PBEsol predicts that a nickel substitutional on silicon in V₅MnSi₂ in P4̄m2 (1/8 substitution) has an energy of substitution of 2.1 eV.
SCAN predicts that ZrMoWO₈ in Cc has an E_onset (α = 10 μm⁻¹) of 3.787 eV, a R at 589 nm of 16.63 %, an index of refraction at 589 nm of 2.377, an optical constant k at λ = 589 nm of 0.000, an index of refraction at 193 nm of 2.068 and an optical constant k at λ = 193 nm of 1.284.
AM05 gives ZrTiGe in P6̄2m (remark: doubtful: it includes the strain energy of another functional's geometry) a Zr₂Ge–Ti₂Ge mixing energy (P6̄2m endmembers as reference) of 154.7 meV per atom.
r2SCAN+rVV10 predicts that the Co₅Cu₂ (112̄0) surface in R3̄m (6.2 Å thick layer) has a vacuum work function of 4.5 eV.
PBEsol+DMFT gives tistarite (titanium(III) oxide) a max. long-lived d moment (PM state) of 0.156 Bohr magnetons and a largest unscreened (instantaneous) d-shell local moment of 1.329 Bohr magnetons.
r2SCAN gives RuCo₃ in P3̄m1 a mean atomic volume of 12 A^3/atom.
rVV10 predicts that a nanosheet of Pt₂Se₃Te in P2₁/m (3 ML) has a cleavage energy Ecl of 0.6 J m-2.
PBEsol predicts that BaSrMgPd in R3m has a bulk elastic modulus of 19 GPa.
mBEEF predicts that the Sr₂MgAg (110) surface in P4/mmm (8.3 Å thick layer) (remark: doubtful) has a D(E) averaged from about 0.2 eV below to about 0.2 eV above EF of 0.779 states/eV per atom.
r2SCAN gives a palladium substitutional on silver (next to 5 Ag and 7 Pt) in Pt₇Ag₅ in P2/m (1/10 substitution) an energy of substitution of -0.2 eV.
r2SCAN gives a neutral S vacancy (site 1 of 2) in Cd5S4Se in R-3m (30-atom cell) a theoretical highest occupied to lowest unoccupied eigenvalue gap of 0.000 eV.
r2SCAN+rVV10 gives the (001) surface of Nb2O2F3 in C2/c (10.7 Å film) a surface energy of 1.2 J m-2.
HSE06+D3 gives Hf2ZrS2Se4 in C2/m a theoretical bandgap of 1.3 eV.
HISS predicts that Au₃Cu₁₂Zn₁₀Ag₂ in Fmm2 (dopant pair: middle) has a D(E) averaged from about 0.4 eV below to about 0.4 eV above EF of 0.237 states/eV per atom.
r2SCAN gives hafnium disilicide (HfSi₂) in P2₁/m a mean atomic volume of 16 A^3/atom. In experiments on HfSi2 (Cmcm), the volume is 16.23 Å³/atom (diffraction).
PBEsol gives Sb substituting for Si (next to 3 Ge and 1 Sn) in Si2GeSn in R-3m (1 in 16) a D(E) averaged from about 0.4 eV below to about 0.4 eV above EF of 0.172 states/eV per atom.
optPBE-vdW predicts that a titanium substitutional on tantalum (site 3 of 3) in ZrTa₅Al₂C₄ in P3̄m1 (1/20 substitution) has an energy of substitution of -0.9 eV.
PBEsol gives the (11-20) surface of MgCu2Se2 in R-3m (11.7 Å film) an ionization energy of 4.8 eV.
PET-OMAD-S (machine-learned potential) gives Zr₂Nb₂C₃ in C2/m a Hill-averaged shear modulus GH of 135.8 GPa, a VRH Young's modulus of 329.0 GPa, a Poisson's ratio (Voigt–Reuss–Hill average) of 0.212, a longitudinal sound velocity vl (polycrystalline) of 7.228 km/s, an aggregate shear-wave velocity VS of 4.371 km/s and a Debye temperature (elastic) of 604.2 K.
HISS gives the (010) surface of Ta11W in Cmmm (20.8 Å film) (remark: doubtful: it includes the strain energy of another functional's geometry) a surface energy of 2.8 J m-2.
HSE06 gives the Ir₅Rh₄ (100) surface in I4/mmm (16.1 Å thick layer) a theoretical bandgap of 0.0 eV.
HSE06 gives Ti₃In in Pm3̄n a D(E) averaged from about 0.4 eV below to about 0.4 eV above EF of 0.986 states/eV per atom.
mTASK predicts that Tl₂TeCl₂Br₄ in C2/m has a theoretical bandgap of 3.1 eV.
LDA gives CsRbMgFeH₆ in P3m1 a mean atomic volume of 14 A^3/atom.
r2SCAN50 predicts that a titanium substitutional on chromium in MnZnCr₄S₈ in I4̄m2 (1/8 substitution) (remark: doubtful) has a theoretical largest Eg near the Fermi energy of 4.824 eV.
r2SCAN gives the TiNbMoZn (110) surface in P4mm (4.6 Å thick layer) a vacuum work function of 4.4 eV.
PBEsol gives the BaMnP (100) surface in P4/nmm (7.5 Å thick layer) a net magnetization of 0.5 Bohr magnetons per atom.
r2SCAN+SOC gives the NbPt₂ (100) surface in Immm (7.0 Å thick layer) a surface energy of 2.4 J m-2.
MS-B86bl predicts that Pb substituting for In (site 5 of 8) in In8N5P3 in Pm (1 in 16) has a D(E) averaged from about 0.4 eV below to about 0.4 eV above EF of 0.115 states/eV per atom.
SevenNet-0 (machine-learned potential) gives TiPdNiGa in F4̄3m a heat of formation of -0.6 eV/atom.
HSE06 predicts that a neutral titanium vacancy in Ti₆N in P3̄1m (28-atom host supercell) has a D(E) averaged from about 0.4 eV below to about 0.4 eV above EF of 0.518 states/eV per atom.
PBEsol gives KZnP in P63/mmc a theoretical largest Eg near the Fermi energy of 0.919 eV and a theoretical highest occupied to lowest unoccupied eigenvalue gap of 0.919 eV.